First-principles data

r²SCAN predicts that Eu2Ru2O7 (Fd-3m) has a G of 85 GPa and an elastic modulus of 221 GPa.
r²SCAN predicts that Li2CdSnS4 (Pmn21) has a mass density of 3.40 g/cm3, a ΔE vs. competing phases of -10 meV/atom and a cohesive energy of the solid of 3.41 eV/atom.
HSE predicts that orthorhombic BiMg$_{2}$O$_{6}$As (Cmcm) has a calculated direct band gap of 4.86 eV, a mass density of 5.41 g/cm3 and a ΔE vs. competing phases of 7 meV/atom.
r2SCAN with independent particles and HSE06's gap predicts that InNbO3 (R-3) (gap: HSE06, wavelength: 589, thickness: 500) has a polarization-dependent absorption edge shift of 0.08 eV, an optical absorption coefficient α at 589 nm of 0.47 per μm, a theoretical maximum solar cell efficiency for a film 500 nm thick of 12.7 % and an electronic contribution to the relative permittivity at the independent-particle level of 5.64.
r²SCAN gives a (1 1 1)-oriented pyrochlore Hf$_{2}$La$_{2}$O$_{7}$ surface (Fd$\bar{3}$m) (remark: may be polar) a surface energy of 1.56 J m⁻².
r²SCAN predicts that monoclinic SnGe$_{2}$O$_{6}$ (C2/c) has a Debye sound velocity of 3.51 km s⁻¹, a max. P-wave velocity V$_{P}$ over all directions of 5.76 km s⁻¹, a lowest elastic wave velocity along any direction of 2.82 km s⁻¹, a polycrystalline acoustic impedance of 26.9 MRayl and a Cahill–Watson–Pohl κ$_{L}$,min at room temperature of 1.02 W/m·K.
r2SCAN+rVV10 predicts that a (0001)-oriented trigonal Re$_{2}$HgO$_{8}$ surface (P$\bar{3}$m1) has a CBM depth below vacuum (semi-local functional) of 5.22 eV and an IE (semilocal DFT) of 9.05 eV.
r²SCAN predicts that cubic PdSi$_{64}$ (P$\bar{4}$3m) has a G of 63 GPa and an elastic modulus of 156 GPa.
r2SCAN+U gives α-quartz-type FePO4 (P3121) a magnetic moment per atom of 0.00 μB per atom.
PBE0 gives monoclinic La$_{2}$BaF$_{8}$ (C2/m) a formation energy of -4.28 eV/atom.
r²SCAN gives a (1 1 2)-oriented tetragonal Fe$_{4}$MnSiB$_{2}$ surface (I4/mcm) a surface energy of 2.41 J m⁻².
HSE gives triclinic TbNaSi$_{2}$O$_{6}$ (P$\bar{1}$) (remark: 4f levels left out) a calculated electronic band gap of 6.06 eV.
r2SCAN+U gives monoclinic FeMg$_{4}$O$_{5}$ (C2/m) a G of 93 GPa and an elastic modulus of 233 GPa.
r2SCAN+rVV10 predicts that a (1 0 0)-oriented orthorhombic Sr$_{2}$Si surface has a surface energy of 0.72 J m⁻².
r²SCAN gives tetragonal CuIr$_{3}$ (P4/mmm) a formation energy of 0.06 eV/atom.
DFT-LDA predicts that tetragonal Au$_{2}$Hf (I4/mmm) (compare: elements) has a V$_{0}$ (LDA) of 17.51 Å³ per atom, an energy of formation ΔE$_{f}$ (DFT-LDA) of -0.638 eV/atom and a largest magnetic moment on any atom from DFT-LDA of 0.00 μB.
r2SCANh predicts that orthorhombic Ga$_{12}$In$_{8}$La$_{11}$CaO$_{48}$ (F222) has a volume per atom of 13.5 Å³ per atom.
DD-RSH-CAM, as a correction to r2SCAN+rVV10 gives the (110) surface of Bi2WO6 (Pca21) a DD-RSH-CAM ionization potential of 7.27 eV and a depth of the DD-RSH-CAM conduction band minimum below the vacuum level of 3.50 eV.
r²SCAN gives the tetragonal neodymium nickel germanide NdNi2Ge2 (1 0 3) surface (I4/mmm) (no spin) an electron work function of 4.03 eV.
r²SCAN predicts that an interstitial Li atom (Li$_\text{i}$) in n = 3 Ruddlesden–Popper Ti$_{3}$Sr$_{4}$O$_{10}$ has a volume occupied by a single inserted Li atom of 8.4 Å³ and a total magnetic moment of the cell with one extra Li atom relative to the pristine cell of 0.00 μB.
r2SCAN+rVV10 gives tetragonal Al$_{2}$MgGeN$_{4}$ (I$\bar{4}$2m) a B$_{0}$ of 191 GPa.
r2SCAN, against HSE06's band edges gives substitutional Be on the Al site (BeAl) in tetragonal ordered Al$_{2}$CSe$_{0.5}$S$_{0.5}$ (I$\bar{4}$) an ionisation energy of the defect's deepest level with respect to the closer band edge of 0.62 eV and a depth of the impurity acceptor level above the top of the valence band of 0.62 eV.
r²SCAN gives orthorhombic CuYSrS$_{3}$ (Pnma) a G of 34 GPa and an elastic modulus of 86 GPa.
r²SCAN predicts that monoclinic Bi$_{4}$O$_{9}$B$_{2}$ (P2$_{1}$/c) has a volume per atom of 13.7 Å³ per atom. As measured, it has a volume of 13.55 Å³/atom (diffraction).
PET-MAD, on structures that it relaxed and DFT didn't predicts that the (010) surface of K2MnP2 (Ibam) (remark: on (010), next to K, Mn and P) has a MLIP activation barrier E$_{a}$ for N$_{2}$ dissociation from the gas phase at MLIP-optimized geometries of 2.79 eV, a dissociation barrier of adsorbed N$_{2}$ (MLIP, on MLIP-relaxed structures) of 2.93 eV, a transition-state energy for N$_{2}$ dissociation (MLIP energies and geometries) of 2.791 eV and a N$_{2}$ dissociation final-state energy E$_{FS}$ (adjacent fragments, ML potential energies and geometries) of 0.81 eV.
r²SCAN predicts that rhombohedral Co$_{6}$ZrY (R3m) has a volume per atom of 14.0 Å³ per atom.
r²SCAN gives the neutral La vacancy (VLa) in orthorhombic AuLa$_{4}$LiO$_{8}$ (Cmmm) (lanthanum chemical potential at its upper limit) an E$_{form}$ of 11.76 eV.
r2SCAN+rVV10 predicts that cryolite-type Na3YF6 (P21/c) has a formation energy of -3.55 eV/atom.
r2SCAN+rVV10 predicts that monoclinic CsAsSe$_{3}$ (P2$_{1}$) has a formation energy of -0.62 eV/atom.
r²SCAN predicts that Sc2SnO (Pnma) has a maximum on-site magnetic moment of 0.19 μB, a saturation magnetic polarisation J$_{s}$ of 0.05 T and a magnitude of the spin polarisation P at the Fermi energy of 58 %.
r2SCAN+rVV10 gives tetragonal Ru$_{2}$RbS$_{2}$ (I4/mmm) an elongation of the equilibrium crystal habit of 1, a flatness of the equilibrium crystal shape of 1.78, an area fraction of the dominant facet family in the Wulff shape of 36 %, a Wulff-shape surface energy Σγ_hkl A$_{hkl}$/ΣA_hkl of 0.797 J m⁻², a 5 nm particle formation energy of -0.548 eV/atom and a sphericity of the Wulff shape of 0.89.
r²SCAN gives tetragonal Mn$_{3}$O$_{4}$ (I4$_{1}$/amd) a net magnetization μ₀M with unconstrained spin directions of 0.00 T and a ΔE = E(FM) − E(lowest order, noncollinear included) of 85 meV per magnetic atom.